[PET-OMAD-S+D3(BJ) (machine-learned potential)] Al₄GaInSe₃Te₃ (#8): atomic volume = 26.4 Å^3/atom
[MACE-MPA-0 (machine-learned potential)] Cu₂SeSiTe₂ (#36): atomic volume = 24.9 Å^3/atom
[r2SCAN+D3(BJ)] Ag₂I₆Rh (#148): atomic volume = 31.9 Å^3/atom
[DFT-r2SCAN] CoO₄V (#63): atomic volume = 10.6 Å^3/atom
[r2SCAN+D3(BJ)] P₂S₆V (#146): atomic volume = 20.9 Å^3/atom
[AM05] MnIn (P4/mmm): atomic volume = 16.3 Å^3/atom
[DFT-PBEsol] RhSm (#221): atomic volume = 20.0 Å^3/atom [measured: volume = 20.78 Å³/atom (diffraction)]
[DFT-HSE06] HgSrO2 (R-3m): atomic volume = 20.4 Å^3/atom [measured: HgSrO2 (P3221): volume = 20.14 Å³/atom (diffraction)]
[DFT-HSE06] AuLa₂Rh₂ (#10): atomic volume = 23.2 Å^3/atom
[DFT-r2SCAN] BiMg₂Pd₃ (#12): atomic volume = 17.5 Å^3/atom
[EAM (force field)] Ni3Fe2Cu3 (Cmmm): atomic volume = 11.5 Å^3/atom
[PET-MAD-S 1.6 (machine-learned potential)] TaNbW4 (P-3m1): atomic volume = 16.6 Å^3/atom
[DFT-r2SCAN] Ga₂MoNi₃ (#123): atomic volume = 12.2 Å^3/atom
[HISS] AgCuSr₂Zn (#8): atomic volume = 27.1 Å^3/atom
[DFT-r2SCAN] Sb₅Sc₄Ti (#139): atomic volume = 24.6 Å^3/atom
[DFT-PBEsol] Pd₂Ti (#139): atomic volume = 14.9 Å^3/atom
[MACE-MPA-0 (machine-learned potential)] BaCu₃O₄ (#223): atomic volume = 13.0 Å^3/atom [measured: BaCu3O4 (Cmmm): volume = 14.80 Å³/atom (diffraction)]
[DFT-r2SCAN] MgNiTi (#129): atomic volume = 15.6 Å^3/atom
[SevenNet-0 (machine-learned potential)] Ba3RuO5 (Immm): atomic volume = 17.3 Å^3/atom
[PET-OMat-S (machine-learned potential)] HfLu₃N₄Sc (#8): atomic volume = 14.2 Å^3/atom
[DFT-PBEsol] SeZn (#59): atomic volume = 24.3 Å^3/atom [measured: SeZn (F-43m): volume = 22.76 Å³/atom (diffraction)]
[r2SCAN+D3(BJ)] Ta2Se5 (Pmmn): atomic volume = 31.9 Å^3/atom
[MS1] GaInSTe (#46): atomic volume = 27.5 Å^3/atom
[PET-OMat-S (machine-learned potential)] Al₃Pt₂Ru₂Ti (#99): atomic volume = 14.4 Å^3/atom
[DFT-r2SCAN] Cl₆CsMnV (#149): atomic volume = 31.0 Å^3/atom
[DFT-PBEsol] HfZr2O (C2/c): atomic volume = 17.2 Å^3/atom
[DFT-PBEsol] U2OsAl3 (P63/mmc): atomic volume = 17.6 Å^3/atom
[DFT-HSE06] AsKRb₂ (#63): atomic volume = 41.1 Å^3/atom
[PET-MAD-S 1.6 (machine-learned potential)] PbN3Br (Pnma): atomic volume = 19.1 Å^3/atom
[DFT-r2SCAN] Ho₂O₂Sb (#139): atomic volume = 19.8 Å^3/atom
[DFT-PBEsol] Rh₄RuV (#10): atomic volume = 13.3 Å^3/atom
[DFT-r2SCAN] CaMg5Pt6 (Cmmm): atomic volume = 16.3 Å^3/atom